DFT results

La3AlSn3 [C2/m] by r2SCAN -> density ρ 6.40 g cm⁻³, energy relative to the most stable decomposition products 28 meV per atom, cohesive energy of the solid 4.39 eV per atom, DOS at the Fermi level 0.70 per eV per atom
MgBi<sub>4</sub>O<sub>8</sub> [P-1] by r2SCAN -> net magnetic moment μ 0.0 Bohr magnetons per atom
Cu3NbTe2Se2 [Cmm2] by r2SCAN+rVV10 -> density ρ 6.05 g cm⁻³, energy relative to the most stable decomposition products 2 meV per atom, cohesive energy of the solid 4.15 eV per atom
Cu<sub>2</sub>SrSiS<sub>4</sub> [P3<sub>1</sub>21] by HSE06 -> average volume per atom 20 Å³ per atom
Ga<sub>2</sub>ZnTi [P4/mmm] by r2SCAN -> average energy of a set of vacancies 0.73 eV
SmCsSiS<sub>4</sub> [P2<sub>1</sub>2<sub>1</sub>2<sub>1</sub>] by r2SCAN -> average volume per atom 28 Å³ per atom; vs observed: volume 27.34 Å³/atom (diffraction)
IrNiZr<sub>4</sub> [I422] by r2SCAN -> G 26 GPa, modulus of elasticity in tension 73 GPa
SnPbS<sub>2</sub> [Pmc2<sub>1</sub>], (112) surface by r2SCAN+rVV10 -> surface energy σ 0.5 J m⁻²